Simulation summary

| Compound | Space group | Case | Method | Remark | Result | measured |
|---|---|---|---|---|---|---|
| tetragonal Ni4LuP2(001) slab | P4_2/mnm | 7.1 Å film | GGA-PBE | - | work function Φ 4.29 eV | - |
| trigonal ordered Mg0.5Zn0.5O | P3m1 | manganese dopant on a zinc site (site 1 of 3), 1 in 9 | GGA-PBE | - | calculated largest eigenvalue gap in the neighborhood of the Fermi level 0.555 eV; calculated ε(lowest unoccupied) − ε(highest occupied) 0.247 eV | Mg0.5Zn0.5O (alloy): band gap 4.5 eV (film) |
| ordered Sc2Se0.5S2.5 | - | neutral sulfur vacancy defect (site 1 of 5) in a sheet, 30-atom cell | r²SCAN+D3(BJ)-ATM | doubtful | valence band maximum below the vacuum level 5.29 eV | - |
| beta-Sn(110) slab | I4_1/amd | 12.4 Å film | RPBE | doubtful: the k-mesh, or the interpolation on it, may be too coarse | DOS within ~0.2 eV of EF 0.633 states/eV per atom | - |
| Cu | - | (001) film, about 7 Å thick, with Co for the outermost Cu | r²SCAN | - | work function Φ 4.48 eV | - |
| bcc Fe(001) slab | - | 5.6 Å film | optB88-vdW | - | work function Φ 4.32 eV | work function 4.67 eV ((001) face) |
| rhombohedral MnCdSeTe(11-20) slab | R3m | 6.5 Å film | GGA-PBEsol | not the ground state; doubtful: the gap is so narrow that the bands may be crossed or inverted | calculated band gap 0.07 eV | - |
| trigonal Cd2PCl(11-20) slab | P3m1 | 4.3 Å film | GGA-PBE | - | electron affinity (EA) 3.46 eV | - |
| trigonal ordered InSe0.5S0.5 | P-3m1 | ultrathin sheet, 1 layer | PBE+D3(BJ)-ATM | doubtful | electron affinity (EA) 4.59 eV | - |
| trigonal Ge2Al2S5 | P-3m1 | ultrathin sheet, 2 layers | GGA-PBEsol | doubtful | DOS within ~0.2 eV of EF 0.036 states/eV per atom | - |
| tetragonal In2Te5 | I4/m | - | vdW-DF-C09 | - | formation energy per atom -0.19 eV/atom | In2Te5 (phase not stated): formation enthalpy -191.7 kJ/mol, or -0.2838 eV/atom |
| rhombohedral ScRbO2(11-20) slab | R-3m | 6.4 Å film | DFT-LDA | - | electron affinity (EA) 1.36 eV | - |
| orthorhombic LiNa2Te3(100) slab | Cmcm | 21.1 Å film | GGA-PBEsol | - | DOS within ~0.2 eV of EF 0.377 states/eV per atom | - |
| trigonal ordered Cd0.25Zn0.75S | P3m1 | - | PBE0 | - | calculated largest eigenvalue gap in the neighborhood of the Fermi level 3.530 eV; calculated ε(lowest unoccupied) − ε(highest occupied) 3.530 eV | Cd0.25Zn0.75S (alloy, P63mc): band gap 3.2 eV (film, optical absorption) |
| Hf4S5Se3 | Cm | sheet, 1 layer | MACE-MPA-0+D3(BJ) (machine-learned potential) | - | cleavage energy 0.42 J/m2 | - |
| Ti | Fm-3m | - | rev-vdW-DF2 | - | calculated band gap 0.00 eV | Ti (P63/mmc): band gap 0 eV (a metal, no gap) |